Calculations on rhombohedral SrReF$_{6}$ in R$\bar{3}$, #148 with DFT (PBEsol) yield a magnetic moment per atom of 0.38 Bohr magnetons per atom.

With DFT (r2SCAN), we obtain for CrB-type MnB a magnetic moment per atom of 1.04 Bohr magnetons per atom. Experiment gives MnB (Cmcm) a saturation moment per atom of 0.77 μB (10 K, vibrating-sample magnetometry).

Calculations on orthorhombic W$_{2}$Cr$_{3}$Fe in Amm2, #38 (using the W$_{2}$Cr$_{3}$Mo cell parameters) with DFT (r2SCAN) (remark: doubtful) yield a magnetic moment per atom of 0.52 Bohr magnetons per atom.

Calculations on tetragonal Ba$_{2}$VO$_{4}$ in I4/mmm, #139 ((100) in-plane biaxial strain of +2%) with hybrid DFT (HSE06) yield a magnetic moment per atom of 0.14 Bohr magnetons per atom.

Calculations on tetragonal Ni$_{5}$Cd in P4/mmm, #123 with DFT-LDA yield a magnetic moment per atom of 0.40 Bohr magnetons per atom.

With GAM, we obtain for orthorhombic Mn$_{2}$Mo in Fmmm, #69 (remark: doubtful) a magnetic moment per atom of 1.79 Bohr magnetons per atom.

Calculations on Cu3Co4Ge2 in P-3m1 with DFT (r2SCAN) yield a magnetic moment per atom of 0.47 Bohr magnetons per atom.

Calculations on Ba2LaRuO6 in #148 (+2% uniaxial strain parallel to [11-20]) with hybrid DFT (HSE06) (remark: not the ground state) yield a magnetic moment per atom of 0.30 Bohr magnetons per atom.

Calculations on ThCr2Si2-type GdIr$_{2}$Si$_{2}$ with DFT-LDA yield a magnetic moment per atom of 0.00 Bohr magnetons per atom.

Calculations on rhombohedral TaIrCoAl in R3m, #160 ((110) in-plane biaxial strain of -3%) with hybrid DFT (HSE06) yield a magnetic moment per atom of 0.00 Bohr magnetons per atom.

With BEEF-vdW, we obtain for tetragonal Sc$_{3}$CoPt$_{2}$ in P4/mmm, #123 a magnetic moment per atom of 0.12 Bohr magnetons per atom.

With hybrid DFT (HSE06), we obtain for orthorhombic Ni$_{6}$FeSb in Cmmm, #65 a magnetic moment per atom of 0.90 Bohr magnetons per atom.

With DFT (r2SCAN), we obtain for monoclinic K$_{2}$CrOCl$_{5}$ in Cm, #8 a magnetic moment per atom of 0.11 Bohr magnetons per atom.

With PBEsol+SOC, we obtain for hexagonal TiCoGe in P$\bar{6}$2m, #189 (ε_[11$\bar{2}$0] = -3.6%, uniaxial) a magnetic moment per atom of 0.01 Bohr magnetons per atom.

With HISS, we obtain for Y3MoO6 in R-3 a magnetic moment per atom of 0.30 Bohr magnetons per atom.

With SCAN, we obtain for cubic MnCoNiCd in F$\bar{4}$3m, #216 a magnetic moment per atom of 1.40 Bohr magnetons per atom.

With r2SCAN+rVV10, we obtain for AuCrS2 in #166 (+1% equibiaxial strain in (10-10)) a magnetic moment per atom of 0.00 Bohr magnetons per atom.

With DFT-LDA, we obtain for inverse Heusler Fe$_{2}$CoGa a magnetic moment per atom of 1.31 Bohr magnetons per atom. Experimentally, Fe2CoGa (L2_1, Fm-3m) has a saturation moment per atom of 1.27 μB.

With DFT-LDA, we obtain for Mn2CdZnO4 in I-42m (on the lattice of Mg2CdZnO4) a magnetic moment per atom of 1.23 Bohr magnetons per atom.

Calculations on trigonal VSnS$_{3}$Te in P3m1, #156 with r2SCAN+D3(BJ) yield a magnetic moment per atom of 0.22 Bohr magnetons per atom.

With hybrid DFT (HSE06), we obtain for orthorhombic FeRhCu$_{4}$ in Amm2, #38 a magnetic moment per atom of 0.63 Bohr magnetons per atom.

Calculations on rhombohedral La$_{2}$FeSn in R3m, #160 with DFT (PBEsol) (remark: not the ground state) yield a magnetic moment per atom of 0.21 Bohr magnetons per atom.

Calculations on cubic CoIn in Pm$\bar{3}$m, #221 with WC yield a magnetic moment per atom of 0.22 Bohr magnetons per atom.

Calculations on monoclinic SnVS$_{4}$ in P2/m, #10 with DFT-LDA yield a magnetic moment per atom of 0.10 Bohr magnetons per atom.